Calculated properties

| Crystal | Symmetry | System | measured | Method | Remark | Volume [Å³ per atom] |
|---|---|---|---|---|---|---|
| orthorhombic TiHfO$_{2}$S$_{2}$ | Cmmm | 16 GPa | - | PBE+U | - | 14.4 |
| orthorhombic TiHgO$_{3}$ | Imma | - | - | LDA | - | 11.0 |
| orthorhombic MoCrN$_{2}$ | Pmm2 | - | - | SevenNet-0 (machine-learned potential) | - | 9.4 |
| cubic Sn$_{5}$C$_{3}$ | P$\bar{4}$3m | - | - | r2SCAN | - | 20.3 |
| monoclinic GeSi$_{2}$ | C2/m | - | - | Tersoff (force field) | - | 20.8 |
| C49 ZrSi$_{2}$ | - | biaxially strained by -1% in the (001) plane | unstrained ZrSi2 (Cmcm): volume = 16.79 Å³/atom (diffraction) | SevenNet-l3i5 (machine-learned potential) | - | 16.7 |
| tetragonal FeF$_{2}$ | P4$_{2}$/mnm | - | volume = 12.17 Å³/atom (diffraction) | PBEsol | - | 11.8 |
| orthorhombic ordered Ga$_{0.25}$Al$_{0.75}$Sb | I2$_{1}$2$_{1}$2$_{1}$ | - | - | LDA | - | 28.6 |
| CdMgS2 | P-6m2 | - | - | rev-vdW-DF2 | - | 26.6 |
| trigonal ordered Cd$_{0.5}$Zn$_{0.5}$O | P3m1 | biaxially strained by +2.4% in the (0001) plane | - | PBE | - | 15.0 |
| 15R-SiC | R3m | - | SiC (P3m1): volume = 10.34 Å³/atom (diffraction) | PBE+D3(BJ) | - | 10.3 |
| orthorhombic Ti$_{2}$ZrN$_{3}$ | Immm | uniaxial strain ε = -3% along [010] | - | PBE | - | 10.4 |
| cubic CeB$_{6}$ | Pm$\bar{3}$m | - | volume = 10.11 Å³/atom (100 K, diffraction) | PBE | - | 10.0 |
| Ti4CN3 | Cmmm | -1% biaxial strain in the (100) plane | - | PBE | - | 9.6 |
| orthorhombic PbHfSr$_{2}$O$_{6}$ | Pmm2 | - | - | MACE-MPA-0 (machine-learned potential) | - | 15.1 |
| Cr | Im-3m | - | volume = 11.99 Å³/atom (diffraction) | PBE | doubtful | 11.6 |
| cubic BePt$_{2}$Si | Fm$\bar{3}$m | - | - | SevenNet-0 (machine-learned potential) | - | 13.0 |
| cubic GdO$_{2}$ | Fm$\bar{3}$m | 4 GPa | - | PBEsol | - | 12.7 |
| rock-salt NaF | - | biaxially strained by +1% in the (001) plane | unstrained NaF (Fm-3m): volume = 12.44 Å³/atom (303 K, diffraction) | PBE | - | 13.3 |
| monoclinic NiTi$_{3}$Si$_{4}$ | Pm | biaxially strained by -1.5% in the (100) plane | - | PBEsol | - | 13.5 |
| TeMoO6 | P4/mbm | at 10 GPa | - | r2SCAN | - | 12.1 |
| orthorhombic ordered W$_{0.5}$Mo$_{0.5}$O$_{3}$ | Pmm2 | - | - | PBE | - | 14.4 |
| cubic perovskite TiSrO$_{3}$ | - | uniaxial strain ε = +2.4% along [111] | unstrained TiSrO3 (Pm-3m): volume = 11.91 Å³/atom (diffraction) | PET-OMat-S (machine-learned potential) | - | 12.4 |
| trigonal ReMoSe$_{3}$Te | P3m1 | 6 GPa | - | rev-vdW-DF2 | - | 19.6 |
| trigonal ordered In$_{0.5}$Ga$_{0.5}$As | P3m1 | biaxially strained by -0.8% in the (0001) plane | - | GFN1-xTB (tight binding) | - | 24.9 |
| Pd | Im-3m | - | Pd (Fm-3m): volume = 14.71 Å³/atom (diffraction) | SevenNet-l3i5 (machine-learned potential) | - | 15.6 |
| tetragonal HgTi$_{2}$N$_{2}$ | P4mm | 10 GPa | - | PBE | - | 15.2 |
| rhombohedral AlLaH$_{6}$ | R$\bar{3}$m | biaxially strained by +1% in the (0001) plane | - | LDA | - | 9.3 |
| tetragonal TiVCN | P4/mmm | uniaxial strain ε = +2% along [001] | - | GFN1-xTB (tight binding) | - | 8.9 |
| hexagonal Ba$_{3}$N | P6$_{3}$/mcm | uniaxial strain ε = +0.5% along [0001] | - | PBE+D3 | - | 44.9 |
| rhombohedral PbSiCTe | R3m | 2 GPa | - | rVV10 | - | 25.7 |
| monoclinic GeSi$_{2}$N$_{4}$ | Pm | - | - | PBEsol | - | 11.1 |